C10H3Br2Cl2IN2 (P1): calculated and measured properties

Volume
- calculated, HSE06+D3: 17.58 Å³/atom
- calculated, rVV10: 16.3 Å³/atom
- calculated, r2SCAN+D3(BJ): 16.64 Å³/atom
- calculated, r2SCAN+rVV10: 16.36 Å³/atom
- calculated, SevenNet-0+D3(BJ) (machine-learned potential): 16.7 Å³/atom
- measured: 16.71 Å³/atom (110 K, diffraction)